Simulation summary

Calculations on inverse spinel nickel ferrite (space group #74) with r2SCAN meta-GGA yield a cell length a of 5.887 angstrom, a cell length b of 5.886 angstrom and a unit-cell parameter c of 8.257 angstrom. With HSE06+D3, we obtain for BaV2O5(SeO3) (space group Pnma) an E_f of -2.19 eV/atom. Calculations on CsSmGeSe4 (space group #19) with LAK yield an E_f of -1.31 eV/atom. Calculations on cubic silicon pyrophosphate (space group #205) with optB88-vdW yield an average volume per atom of 11.4 Å3/atom. Experiment gives SiP2O7 (P21/c) a volume of 10.88 Å³/atom (diffraction). Calculations on CrB-type niobium monoboride (space group #63) with BLYP yield an E_f of -0.65 eV/atom. Calculations on EuCdGeS4 (space group #40) with RPBE yield a site-resolved spin magnetic moment of Eu of 6.84 Bohr magnetons. Calculations on ThCr2Si2-type LaPd2As2 with RPBE yield an average volume per atom of 20.4 Å3/atom. Calculations on lithium metasilicate (space group #36) with DFT (PBE) yield a calculated minimum direct band gap of 5.46 eV. With OFR2, we obtain for tetragonal Na3PS4 (space group P-421c) (remark: without LO-TO splitting) a maximum zone-center phonon frequency (no LO-TO splitting) of 545 cm-1. As measured, Na3PS4 (P-421c) has a highest zone-centre phonon of 570 cm⁻¹ (powder, 100 K, Raman). With optB86b-vdW, we obtain for defect chalcopyrite mercury indium selenide an average volume per atom of 28.9 Å3/atom. As measured, it has a volume of 28.00 Å³/atom (diffraction). With PBE0, we obtain for orthorhombic germanium selenide a calculated bandgap energy of 2.03 eV. In experiments on GeSe (Pnma), the band gap is 1.0 eV (single crystal, optical absorption). Calculations on spinel zinc gallate with DFT (PBEsol) yield an E_f of -1.85 eV/atom. Calculations on Bi7O5F11 (space group #5) (at the r2SCAN geometry) with HLE17 yield a calculated minimum direct band gap of 4.79 eV. Experimentally, it has a band gap of 4.05 eV (UV-vis diffuse reflectance). Calculations on Li2CdGeS4 (space group Pmn21) with HSE06 hybrid DFT yield a cell length b of 6.888 angstrom and a unit-cell parameter c of 6.396 angstrom. Measurements on it find a = 7.737, b = 6.85, c = 6.369 Å (single crystal, 295 K, single-crystal X-ray diffraction, on the paper's own axes). Calculations on TmNi2B2C (space group I4/mmm) with rVV10 yield an average volume per atom of 10.9 Å3/atom. Calculations on SmBiW2O9 (space group #62) with BLYP yield a cell length a of 33.284 angstrom, a cell length b of 5.809 angstrom and a unit-cell parameter c of 4.079 angstrom. As measured, SmBiW2O9 (Pnma) has a = 32.38, b = 5.664, c = 3.996 Å (293 K, diffraction, on the paper's own axes).